DFT results

| Compound | System | Functional | Remark | Cell volume per atom [Å3/atom] | expt. |
|---|---|---|---|---|---|
| hexagonal close-packed Zn | +2.4% uniaxial strain parallel to [11-20] | PBEsol | doubtful: the k-mesh, or the interpolation on it, may be too coarse | 14.2 | unstrained Zn (P63/mmc): volume 15.21 Å³/atom (diffraction) |